DFT results

HSE06 gives Sr₂Pd₄PAs₃ (P4̄m2) a density of electronic states g(E) within roughly 0.4 eV on either side of the Fermi level of 0.406 states/eV per atom.
HISS predicts that the (001) surface of YCu₄ (I4/mmm) (film 8.9 angstroms in thickness) has a WF of 3.30 eV.
r2SCAN gives the (010) surface of Bi₂InS₄Cl (C2/m) (film 7.8 angstroms in thickness) a specific surface energy of 0.32 J/m².
HSE06 predicts that a Se-on-S substitution in Cd₄STe₃ (Amm2) (on 1 of 4 sublattice sites) has a computed maximum gap around the Fermi energy of 1.110 eV and a computed HOMO-LUMO gap of 1.110 eV.
OFR2 predicts that SrAu₂ZnGa (I4̄m2) has a density of electronic states g(E) within roughly 0.4 eV on either side of the Fermi level of 0.455 states/eV per atom.
MACE-MPA-0 (machine-learned potential) gives KBa₂BiO₅ (Immm) a bulk modulus K of 66 GPa.
Measurements on CdO (Fm-3m) find a mean surface energy of 0.5 J/m² (rough surface enthalpy from heat of dissolution of powder, heat of solution calorimetry). PBEsol gives the (101) surface of CdO (I4/mcm) (film 8.0 angstroms in thickness) a specific surface energy of 0.69 J/m².
r2SCAN predicts that a neutral missing Sn atom in Ti₃SnC (Cmcm) (vs. pure elements, 30 atoms/cell) has an E_form of 3.13 eV.
PBEsol predicts that V₃W₃Mo (P1̄) has a minimum optical phonon frequency ω_min at the Γ point (imaginary modes negative) of 128.0 cm-1.
r2SCAN predicts that a La-on-Y substitution in YFePd₆ (P4/mmm) (on 1 of 4 sublattice sites) has an a-axis lattice constant of 4.019 Å, a lattice parameter c of 7.917 Å, a mean distance between the dopant and its 12 nearest neighbours of 2.932 Å and a relative change in volume per atom of 1.120 %.
HSE06 gives BaLa2Co (R3m) (remark: doubtful: it includes the strain energy of another functional's geometry) a formation enthalpy of 0.13 eV/atom.
HSE06 predicts that a neutral missing Ag atom (site 1 of 2) in Ag₃BiSe₄ (Pmn2₁) (32 atoms/cell) (remark: doubtful: the cells may differ in a second way, such as a distortion that only some of them made, so their differences needn't come from the stated change) has a density of electronic states g(E) within roughly 0.4 eV on either side of the Fermi level of 0.415 states/eV per atom.
v2-sregTM gives the (101̄1) surface of HfMn₆Sn₆ (P6/mmm) (film 12.2 angstroms in thickness) a computed bandgap of 0.00 eV.
Measurements on BiFeO3 (R3c) find an ordered moment of 3.9 μB (for Fe, give or take 0.2, including the spin that spreads onto neighbouring oxygen, at 5 K, by inelastic neutron scattering, on a single crystal). B3LYP predicts that rhombohedral BiFeO₃ has a computed maximum gap around the Fermi energy of 3.449 eV, a computed HOMO-LUMO gap of 3.449 eV and a largest on-site spin moment of 4.034 μB.
LDA predicts that a P-on-As substitution (site 4 of 4) in Zr₇As₄ (P1̄) (on 1 of 16 sublattice sites) (remark: doubtful: it includes the strain energy of another functional's geometry) has an energy of substitution of -0.44 eV.
MACE-MPA-0 (machine-learned potential) predicts that Ba₂Zn₂Al (C2/m) has a bulk modulus K of 20 GPa.